GGA-PBE predicts that the (110) surface of MoCu2Al (P4/mmm) (5.9 Å film) has a work function φ of 4.48 eV.
GGA-PBEsol gives a film, in (001) orientation, of CuZr2 (thickness ≈ 11 Å) a work function φ of 4.05 eV.
r²SCAN predicts that a sheet of 2H-TaS2 (P63/mmc) (1 layer) has a work function φ of 6.04 eV. Experimentally, TaS2 (P63/mmc) has a work function of 5.6 eV.
r²SCAN predicts that a (110)-oriented surface of LiMg2Pt (#225) (thickness t = 11.3 Å) has a work function φ of 3.85 eV.
PBE+D3(BJ) gives a sheet of HfSnSe4 (C2/m) (2 layers) a work function φ of 5.83 eV.
PBE+D3(BJ) gives a sheet of TaTe2 (P63mc) (2 layers) a work function φ of 4.96 eV.
MS2 gives a (001)-oriented surface of body-centered cubic Nb (thickness t = 14.7 Å) a work function φ of 3.70 eV. Measurements on the (001) surface of Nb (Im-3m) find a work function of 4.02 eV (bcc, single crystal, (001) face).
HSE gives a film, in (0001) orientation, of LaAl3 (thickness ≈ 9 Å, Au substituted for the outermost Al) (remark: doubtful: this k-mesh is coarse for a metal) a work function φ of 3.54 eV.
GGA-PBEsol predicts that a (010)-oriented surface of ordered Zr0.5Ti0.5C (#59) (thickness t = 4.5 Å) has a work function φ of 3.39 eV.
GGA-PBEsol predicts that the (10-10) surface of hcp Y (P63/mmc) (12.5 Å film) has a work function φ of 3.36 eV. Experiment gives Y (P63/mmc) a work function of 3.1 eV (photoelectric measurement).
GGA-PBE predicts that a (110)-oriented surface of half-Heusler MnPtSb (thickness t = 6.6 Å) has a work function φ of 4.53 eV.
PBE+D3(BJ) predicts that a 2D sheet of VOCl (#59) (2 monolayers) has a work function φ of 5.18 eV.